DFT results

strontium nickel oxide (Sr6Ni5O15) (R32), temperature: 300 by Boltzmann equation in the hybrid HSE06 => average phonon broadening relative to mode frequency at room temperature from the BTE with the HSE06 hybrid functional 4.02 %, relative coherence contribution to the lattice thermal conductivity at room temperature (BTE, HSE06) 28.78 %
Ni6Si2B (P-62m) by r²SCAN => average volume per atom 10 Å³ per atom [measured: volume 10.38 Å³/atom (diffraction)]
copper palladium oxide (CuPdO2) (I4122) by r2SCAN+U => ρ 7.22 g cm⁻³, formation energy ΔEcp relative to the most competing phases -34 meV/atom
barium terbium sulfide (BaTb2S4) (Pnma) by r2SCAN+rVV10 with independent particles and HSE06's gap => variation of the optical absorption onset with polarisation 0.32 eV, ε∞ (IPA) 5.54, theoretical maximum solar cell efficiency for a film 500 nm thick 2.5 %, optical absorption coefficient α at 589 nm 0.00 per μm
intermetallic MgCdIn2 (P4/mmm) by r2SCAN+rVV10 => average volume per atom 23 Å³ per atom
Tl2InGaTe4 (P4/nbm), temperature: 600, carriers: electrons, doping: 19 by AMSET, without screening, in r2SCAN with spin-orbit coupling => μe (AMSET, 600 K) 30 cm²/Vs, thermoelectric power from AMSET for 10¹⁹ electrons/cm³ at 600 K -366 uV/K, peak n-type thermoelectric power factor S²σ at 600 K from AMSET 16.0 μW/(cm K²)
Ti3N7 (I4/mmm) by r²SCAN => average volume per atom 12 Å³ per atom
BeGeN2 (P-4m2), temperature: 300 by Boltzmann equation in r2SCAN => r²SCAN-calculated mean κph at room temperature 116.1 W/m·K, minimum principal component of κph(300 K) from the BTE at the r²SCAN level 67.27 W/m·K, r2SCAN Boltzmann-transport lattice thermal conductivity anisotropy (highest/lowest direction) at room temperature 2.09, average frequency-normalised phonon linewidth at room temperature (Boltzmann transport, r2SCAN) 0.22 %, relative coherence contribution to the lattice thermal conductivity at room temperature (BTE, r2SCAN) 0.06 %
Mo5GeB2 (I4/mcm) by r²SCAN => electrical resistivity of a square nanowire 8 nm wide at room temperature (r2SCAN) 45.6 μΩ·cm
platinum boride (PtB) (P63/mmc), (21-31) facet by r²SCAN => surface energy 0.5 J m⁻²
Cd3Sb2O8 (I41/a) by r²SCAN => B0 149 GPa
Na2BaS4 (I4/mcm) by r2SCAN+rVV10 with independent particles and HSE06's gap, where absorption reaches 1 per μm (remark: by direct transitions alone, 0.53 eV above the indirect gap) => optical absorption edge taken at α = 1 μm⁻¹ 3.04 eV